Q: What does r²SCAN give for NaSbF6 (space group Fm-3m) (+1.5% uniaxial strain along [111])?
A: The lattice constant a is 8.279 Å, the density is 3.029 g/cm³ and the mean distance to the nearest neighbour is 1.937 Å.
Experimentally, unstrained NaSbF6 (Fm-3m) has a = 8.184 Å (powder X-ray diffraction).

Task: estimate the r²SCAN result for RbO3Br (space group R3m) (-1% biaxial strain in the (0001) plane).
Answer: lattice constant a 6.134 Å, lattice constant c 8.146 Å, density 4.005 g/cm³, shortest distance from Rb to its first shell of neighbours 3.040 Å and longest distance from Rb to its first shell of neighbours 3.109 Å
As measured, unstrained RbO3Br (G0_7 type, R3m) has a = 6.2, c = 8.12 Å.

Task: estimate the GGA-PBEsol result for stishovite (SiO2) (space group P42/mnm) (at 4 GPa).
Answer: lattice constant a 4.174 Å, lattice constant c 2.672 Å, density 4.286 g/cm³, mean distance to the nearest neighbour 1.762 Å, shortest distance from Si to its first shell of neighbours 1.762 Å and longest distance from Si to its first shell of neighbours 1.803 Å
Measurements on SiO2 (stishovite, P42/mnm) find a density of 4.29 g/cm³ (quenched, zero pressure). Measurements on SiO2 (stishovite, P42/mnm) at ambient pressure find a = 4.18, c = 2.65 Å (298 K).

Task: estimate the GGA-PBEsol result for NiCu3 (space group P-6m2).
Answer: lattice constant a 2.490 Å, lattice constant c 8.221 Å, density 9.379 g/cm³ and mean distance to the nearest neighbour 2.490 Å

Task: estimate the GGA-PBEsol result for GaAlP2 (space group P3m1).
Answer: lattice constant a 3.847 Å, lattice constant c 6.333 Å, density 3.245 g/cm³ and mean distance to the nearest neighbour 2.360 Å

Task: estimate the GGA-PBEsol result for wurtzite CdS.
Answer: lattice constant a 4.131 Å, lattice constant c 6.721 Å, density 4.831 g/cm³ and mean distance to the nearest neighbour 2.525 Å
In experiments on CdS (P63mc), a = 4.136, c = 6.714 Å and the density is 4.9 g/cm³ (greenockite, 298 K).

Q: What does GGA-PBEsol give for CdAs2O6 (space group P-31m) (+2.25% uniaxial strain along [0001])?
A: The lattice constant a is 4.863 Å, the lattice constant c is 4.999 Å, the density is 5.810 g/cm³, the mean distance to the nearest neighbour is 1.905 Å, the shortest distance from As to its first shell of neighbours is 1.851 Å and the longest distance from As to its first shell of neighbours is 1.851 Å.
In the lab, unstrained CdAs2O6 (P-31m) shows a = 4.827, c = 4.866 Å (293 K, diffraction).

Task: estimate the GGA-PBEsol result for B1 BaO.
Answer: lattice constant a 5.489 Å, density 6.158 g/cm³, mean distance to the nearest neighbour 2.745 Å, shortest distance from Ba to its first shell of neighbours 2.745 Å and longest distance from Ba to its first shell of neighbours 2.745 Å
Experimentally, it has a = 5.539 Å (NaCl type, 298 K) and a density of 6.09 g/cm³ (halite, calculated from molar volume).

Task: estimate the GGA-PBEsol result for B2 WMo.
Answer: lattice constant a 3.142 Å, density 14.98 g/cm³ and mean distance to the nearest neighbour 2.721 Å

Task: estimate the GGA-PBEsol result for GaN (-2.25% biaxial strain in the (0001) plane).
Answer: lattice constant a 3.111 Å, lattice constant c 5.245 Å, density 6.324 g/cm³, mean distance to the nearest neighbour 1.920 Å, shortest distance from N to its first shell of neighbours 1.920 Å and longest distance from N to its first shell of neighbours 1.943 Å
Experiment gives unstrained GaN (2H, P63mc) a = 3.19, c = 5.18 Å. Experiment gives unstrained GaN (P63mc) a density of 6.1 g/cm³ (298 K).

Task: estimate the GGA-PBEsol result for GaAs (at 2 GPa).
Answer: lattice constant a 5.640 Å, density 5.355 g/cm³, mean distance to the nearest neighbour 2.442 Å, shortest distance from Ga to its first shell of neighbours 2.442 Å, longest distance from Ga to its first shell of neighbours 2.442 Å and change in volume -2.597 %
Experimentally, GaAs (zincblende, F-43m) at ambient pressure has a = 5.653 Å (table headed low temperature) and a density of 5.316 g/cm³ (300 K).

Task: estimate the GGA-PBEsol result for fergusonite LaNbO4 (space group C2/c) (at 12 GPa).
Answer: lattice constant a 7.060 Å, lattice constant b 10.97 Å, lattice constant c 5.043 Å, density 6.527 g/cm³, mean distance to the nearest neighbour 1.959 Å and shortest distance from La to its first shell of neighbours 2.367 Å
In experiments on LaNbO4 (C2/c), a = 7.358, b = 11.538, c = 5.213 Å (single crystal, single-crystal X-ray diffraction, on the paper's own axes). In experiments on LaNbO4 (monoclinic, C2/c) at ambient pressure, the density is 5.906 g/cm³ (powder, X-ray density, XRD unit cell).